Computed values

We ran r²SCAN on monoclinic Hf4ZrTi2IrSi8 (No. 6) and found that its cell volume per atom is 16.0 Å³ per atom.

Measurements on LiNbS2 (P63/mmc) find a volume of 15.49 Å³/atom (diffraction). We ran MACE-MPA-0 (machine-learned potential) on 2H-LiNbS2 and found that its cell volume per atom is 16.0 Å³ per atom.

When orthorhombic ordered Ta0.5Nb0.5P (No. 25) is calculated with PET-OMAD-S (machine-learned potential), the cell volume per atom is 15.5 Å³ per atom.

When orthorhombic WCr2Si6 (No. 21) is calculated with MACE-MPA-0 (machine-learned potential), the cell volume per atom is 12.6 Å³ per atom.

When trigonal ordered Sn0.75Ge0.25 (No. 156) is calculated with PBE+D3(BJ), the cell volume per atom is 32.5 Å³ per atom.

We ran GGA-PBEsol on orthorhombic PdPt5Ge3 (No. 38) and found that its cell volume per atom is 15.1 Å³ per atom.

When monoclinic FeCrSi2 (No. 4) is calculated with GGA-PBEsol, the cell volume per atom is 11.2 Å³ per atom.

We ran PET-OMat-S+D3(BJ) (machine-learned potential) on rhombohedral ordered Hg0.8Zn0.2Te (No. 160) and found that its cell volume per atom is 33.8 Å³ per atom.

When tetragonal NaLiSrGeS4 (No. 82) is calculated with GGA-PBEsol, the cell volume per atom is 21.7 Å³ per atom.

When orthorhombic CdZn2S2Se (No. 44) is calculated with Stillinger-Weber (force field), the cell volume per atom is 22.3 Å³ per atom.

When cubic SnS2 (stannic sulfide) (No. 227) is calculated with GGA-PBEsol, the cell volume per atom is 23.1 Å³ per atom.

When antiperovskite Sc3AlC is calculated with GGA-PBEsol, the cell volume per atom is 17.9 Å³ per atom.

We ran GGA-PBEsol on rhombohedral ScTiAl2O6 (No. 146) and found that its cell volume per atom is 9.6 Å³ per atom.

When InGaP2 (Pmn21) is calculated with MACE-MPA-0+D3(BJ) (machine-learned potential), the cell volume per atom is 23.0 Å³ per atom.

We ran r2SCAN+D3(BJ)-ATM on In4TeSeS2 (P3m1) and found that its cell volume per atom is 29.6 Å³ per atom.

Experiment gives InN (P63mc) a volume of 15.39 Å³/atom (diffraction). We ran GGA-PBE on InN (F-43m) and found that its cell volume per atom is 16.3 Å³ per atom.

We ran MACE-MPA-0 (machine-learned potential) on monoclinic TiSiO4 (titanium orthosilicate) (No. 4) and found that its cell volume per atom is 20.8 Å³ per atom.

When CaHfSi2 (Amm2) is calculated with LDA, the cell volume per atom is 18.6 Å³ per atom.

When HfCoGa (P-62m) is calculated with GGA-PBEsol, the cell volume per atom is 14.7 Å³ per atom.

We ran LDA on In3AlN4 (Pm) and found that its cell volume per atom is 13.9 Å³ per atom.

We ran PET-MAD-S 1.6 (machine-learned potential) on orthorhombic ZnB2CSi (No. 31) (remark: doubtful: it relaxed to a cell whose proportions differ from the given one's by over 8%) and found that its cell volume per atom is 12.5 Å³ per atom.

Measurements on CsO3Cl (R3m) find a volume of 19.67 Å³/atom (298 K, diffraction). We ran MACE-MPA-0 (machine-learned potential) on orthorhombic CsO3Cl (No. 31) (remark: doubtful: it relaxed to a cell whose proportions differ from the given one's by over 8%) and found that its cell volume per atom is 22.8 Å³ per atom.

When monoclinic RuRh5 (No. 12) is calculated with PET-OMat-S (machine-learned potential), the cell volume per atom is 14.0 Å³ per atom.

We ran GGA-PBE on Li2TaNbO6 (R3) and found that its cell volume per atom is 11.5 Å³ per atom.

As measured, Li4RhH4 (I4/m) has a volume of 9.18 Å³/atom (diffraction). When tetragonal Li4RhH4 (No. 87) is calculated with PET-MAD-S 1.6 (machine-learned potential), the cell volume per atom is 8.7 Å³ per atom.

We ran GGA-PBE on orthorhombic CaPdAuSi2 (No. 22) and found that its cell volume per atom is 18.4 Å³ per atom.

When trigonal LiCuInGaO4 (No. 156) is calculated with PBE+D3, the cell volume per atom is 12.6 Å³ per atom.

We ran revPBE on monoclinic Fe4Ni3PdB8 (No. 8) and found that its cell volume per atom is 8.3 Å³ per atom.

We ran EAM (force field) on tetragonal Fe2CoNi (No. 123) (remark: doubtful: it relaxed to a cell whose proportions differ from the given one's by over 8%) and found that its cell volume per atom is 11.5 Å³ per atom.

When monoclinic MgCd2Se2S (No. 4) is calculated with LDA, the cell volume per atom is 25.7 Å³ per atom.

We ran MACE-MPA-0 (machine-learned potential) on monoclinic ordered In0.75Ga0.25P (No. 8) and found that its cell volume per atom is 25.3 Å³ per atom.

We ran SevenNet-l3i5 (machine-learned potential) on rhombohedral RuCoAl4 (No. 166) and found that its cell volume per atom is 15.9 Å³ per atom.